| Crystal | Symmetry | System | measured | Theory | Result |
|---|---|---|---|---|---|
| HfIr2Sc | #225 | - | - | DFT-PBEsol | DOS within ~0.2 eV of EF 0.776 states/eV per atom; mean Fermi velocity ⟨vF⟩ 4.920 10⁵ m/s |
| IrY3 | #63 | at 8 GPa | IrY3 (Pnma) at ambient pressure: band gap = 0 eV (metallic, no gap) | TM | theoretical electronic band gap 0.00 eV |